Computed values

| Crystal | Symmetry | System | Method | Remark | Calculated band-gap energy [eV] | lab value |
|---|---|---|---|---|---|---|
| TiNbC | R3m | - | r2SCAN+SOC | - | 0.00 | - |
| ScAuGe | F-43m | - | LDA+SOC | doubtful: the gap is so narrow that the bands may be crossed or inverted | 0.12 | - |
| ZnO | F-43m | +2.25% biaxial strain in the (001) plane, other dimensions held | optB88-vdW | - | 0.78 | unstrained ZnO (zinc blende, F-43m): band gap = 3.27 eV |
| ScAlN2 | P-4m2 | -0.8% biaxial strain in the (001) plane | PBE0 | - | 4.17 | - |
| GeSiC₂ | P-4m2 | ε_[001] = -1%, uniaxial | DFT (PBEsol) | - | 1.45 | - |
| B1 ZrN | - | +1.5% [110] uniaxial strain, lateral dimensions fixed | DFT (PBEsol) | - | 0.00 | unstrained ZrN (Fm-3m): band gap = 0 eV (a metal, no gap) |
| C15 ScNi₂ | - | - | DFT (r2SCAN) | - | 0.00 | - |
| vacancy-ordered double perovskite Rb₂SnCl₆ | Fm-3m | at 2 GPa | GW (G0W0 from PBE) | - | 4.79 | Rb2SnCl6 (Fm-3m) at ambient pressure: optical gap = 4.42 eV (powder, diffuse reflectance) |
| SrCd₂As₂ | P-3m1 | fixed BaCd₂As₂ cell | optB88-vdW | - | 0.00 | - |
| B₆As | R-3m | - | HSE06@PBE | - | 3.42 | band gap = 3.2 eV |
| Li3Sb | Fm-3m | - | B3LYP | - | 1.78 | band gap = 1.25 eV (β) |
| TiO2(B) | C2/m | - | DFT (PBEsol) | - | 2.80 | band gap = 3.0 eV (TiO2 (B), n-type) |
| Cr₃Ge | Pm-3n | - | DFT-LDA | - | 0.00 | band gap = 0 eV (A15, a metal, no gap) |
| CsAu | Pm-3m | at 1.5 GPa | PBE0 | - | 1.63 | CsAu (Pm-3m) at ambient pressure: band gap = 2.5 eV |
| PbSe | Fm-3m | fixed BaSe cell | GW (G0W0 from LDA) | - | 1.00 | unstrained PbSe (rocksalt, Fm-3m): band gap = 0.26 eV (direct) |
| rock-salt BaO | Fm-3m | at 1.5 GPa | HSE06@PBE | - | 3.26 | BaO (rocksalt, Fm-3m) at ambient pressure: band gap = 4.0 eV |
| rock-salt NaH | - | - | DFT (PBEsol) | - | 3.60 | - |
| WMoB | P3m1 | - | PW91 | - | 0.00 | - |
| hexagonal Na₃Sb | - | - | DFT (PBE) | - | 0.39 | band gap = 1.1 eV (hexagonal, Na3As type, n-type) |
| ZrSb | Fm-3m | - | DFT-LDA | - | 0.00 | - |
| Sc2GaN3 | P-3m1 | - | DFT (r2SCAN) | - | 1.18 | - |
| antifluorite K₂S | - | - | PBE+D3 | - | 2.47 | - |
| 6H-SiC | P63mc | started as P63mc (form 2) | GW (G0W0 from PBE) | - | 2.87 | band gap = 2.9 eV (6H, 300 K, indirect) |
| B2 RuGa | - | - | DFT-LDA | - | 0.00 | - |
| rock-salt BaSe | Fm-3m | at 6 GPa | HSE06@PBE | - | 2.44 | BaSe (Fm-3m) at ambient pressure: band gap = 3.6 eV |
| K2PdBr4 | P4/mmm | +2% uniaxial strain along [001] | PBEsol0 | - | 3.19 | unstrained K2PdBr4 (P4/mmm): optical gap = 1.82 eV (single crystal, 8 K, optical absorption) |
| LuH₂ | Fm-3m | fixed ScH₂ cell | DFT (r2SCAN) | - | 0.00 | unstrained LuH2 (cubic fluorite, Fm-3m): band gap = 0 eV (metallic, no gap) |
| Li | Fm-3m | +3.6% biaxial strain in the (110) plane, other dimensions held | DFT (r2SCAN) | - | 0.00 | unstrained Li (phase not stated): band gap = 0 eV (a metal, no gap) |
| TiWRuC | P-6m2 | - | LAK | - | 0.00 | - |
| KZnSb | P-6m2 | (0001) plane strained biaxially by +3% | DFT (PBEsol) | - | 0.15 | - |
| In₂AlN₃ | I-4m2 | - | PBEsol+D3 | - | 0.62 | - |
| hcp Os | - | shear strain of +1.5% between the [0001] and [1-100] directions | DFT (r2SCAN) | - | 0.00 | unstrained Os (P63/mmc): band gap = 0 eV (a metal, no gap) |